We ran PBEsol+D3(BJ) on In₃PAs₂ in C222 (remark: doubtful: it includes the strain energy of another functional's geometry) and found that its E_f is -0.13 eV per atom.
When ordered Cd₀.₂₅Zn₀.₇₅O in P3m1 is calculated with DFT-PBE, the E_f is -1.28 eV per atom.
When PbAu2Se4 in I41/a is calculated with DFT (LDA), the E_f is -0.17 eV per atom.
We ran PW91 on ScYO₃ in R3c and found that its E_f is -3.67 eV per atom.
Experiment gives Cu2ZnSnS4 (I-4) a formation enthalpy of -467.6 kJ/mol. We ran DFT-PBEsol on stannite CZTS and found that its E_f is -0.50 eV per atom.
When AlGa3As4 in Cm (Cm order with 46% unlike pairs) is calculated with PBE+D3(BJ) (remark: doubtful: it includes the strain energy of another functional's geometry), the E_f is -0.31 eV per atom.
When ZrTaSi₂ in Pmm2 is calculated with DFT-PBE, the E_f is -0.36 eV per atom.
We ran DFT-r2SCAN on GeSc₂Se₂Te₂ in I-4m2 and found that its E_f is -1.12 eV per atom.
When ScTaP₂Cl₂ in P-6m2 is calculated with r2SCAN+D3(BJ), the E_f is -0.52 eV per atom.
When Sn2S2SeTe in P3m1 (P3m1 order with 20% unlike pairs) is calculated with PET-OMAD-S (machine-learned potential) (remark: doubtful: it includes the strain energy of another functional's geometry), the E_f is -0.29 eV per atom.
When RuCoNi₂Si₈ in P4mm is calculated with PW91 (remark: doubtful: it includes the strain energy of another functional's geometry), the E_f is -0.32 eV per atom.
We ran DFT-PBE on Zr₂CS₂ in I4/mmm (remark: doubtful: it includes the strain energy of another functional's geometry) and found that its E_f is -0.86 eV per atom.